Calculated properties

crystal & space group & system & theory & remark & result & expt. \\
\hline
paraelectric antimony sulfoiodide & #62 & - & r²SCAN+rVV10 & - & mean atomic volume 30 A^3/atom & volume = 29.73 Å³/atom (diffraction) \\
Cs3Ag4C16F7 & #6 & - & r²SCAN+rVV10 & - & mean atomic volume 14 A^3/atom & - \\
thallium(III) chloride (TlCl3) & #176 & - & r²SCAN+rVV10 & - & energy above the convex hull of competing phases 96 meV/atom & - \\
CePt4Al4 & I4/mmm & compare: elements & PBEsol & - & E_g (PBEsol) 0.00 eV & - \\
LiCo(CO3)2 & #148 & - & r2SCAN & - & calculated band gap 2.2 eV & - \\
BaRu2Sn2 & Fddd & - & r2SCAN & - & calculated band gap 0.0 eV & - \\
Cu2O(SeO4) & C2/m & - & r2SCAN & - & calculated direct gap E_g^dir 1.09 eV & - \\
rhombohedral LaCuO3 & - & - & PBE & - & largest local moment 0.24 μ_B; J_s 0.00 T; magnitude of the spin polarization at the Fermi level 0.0 %; energetic preference for ferromagnetism over the lowest-lying alternative ordering -1 meV per magnetic atom & - \\
Hf2Ti2Cu3 & #191 & - & r2SCAN & the magnetic order is undecided & largest local moment 0.35 μ_B; J_s 0.00 T; magnitude of the spin polarization at the Fermi level 0.0 %; energetic preference for ferromagnetism over the lowest-lying alternative ordering -2 meV per magnetic atom & - \\
BaCoO2 & #122 & - & r²SCAN+U & - & net magnetic moment μ 0.0 μB per atom & - \\
Hf3Ge2SiTe3 & Pmmn & - & r²SCAN+rVV10 & - & mean atomic volume 22 A^3/atom & - \\
Re2Pt & Pnma & - & r2SCAN & - & ΔE_f -0.2 eV atom⁻¹ & - \\
Na2PtH4 & #139 & - & r2SCAN & - & net Bader charge of hydrogen -0.35 e & - \\
Ba2BiO3I & P1 & - & r²SCANh & - & ΔE_f -2.1 eV atom⁻¹ & - \\
RhSBr & #59 & - & optB86b-vdW & - & net magnetic moment μ 0.0 μB per atom & - \\
Rb2LiMnCl6 & #139 & - & r²SCAN+U+rVV10 & - & largest local moment 3.79 μ_B; J_s 0.19 T; energetic preference for ferromagnetism over the lowest-lying alternative ordering 8 meV per magnetic atom & - \\
Zr3Ta5V16 & P3m1 & - & r2SCAN & - & mass per unit volume 8.92 g cm⁻³; energy above the convex hull of competing phases 33 meV/atom; cohesive energy E_c 5.54 eV atom⁻¹; D(E_F) 1.08 per eV per atom & - \\
LuAu2Cd & #225 & - & r2SCAN & - & mass per unit volume 14.17 g cm⁻³; energy above the convex hull of competing phases 3 meV/atom; cohesive energy E_c 3.75 eV atom⁻¹; D(E_F) 0.42 per eV per atom & - \\
RbMnCl4 & #148 & - & PBE & - & largest local moment 3.45 μ_B; J_s 0.26 T; energetic preference for ferromagnetism over the lowest-lying alternative ordering 18 meV per magnetic atom & - \\
boron trichloride (BCl3) & #176 & - & r²SCAN+rVV10 & - & mean atomic volume 25 A^3/atom & volume = 26.21 Å³/atom (diffraction) \\
Mn2F5 & #15 & - & r²SCAN+rVV10 & - & calculated direct gap E_g^dir 0.51 eV & - \\
Li2Sr2BN3 & #187 & - & r2SCAN & - & mean atomic volume 17 A^3/atom & - \\
VBrCl2 & #2 & - & r²SCAN+U & - & J_s 0.00 T; energetic preference for ferromagnetism over the lowest-lying alternative ordering -1 meV per magnetic atom & - \\
Mn2PdAs & P21/m & - & r2SCAN & - & mean atomic volume 16 A^3/atom & - \\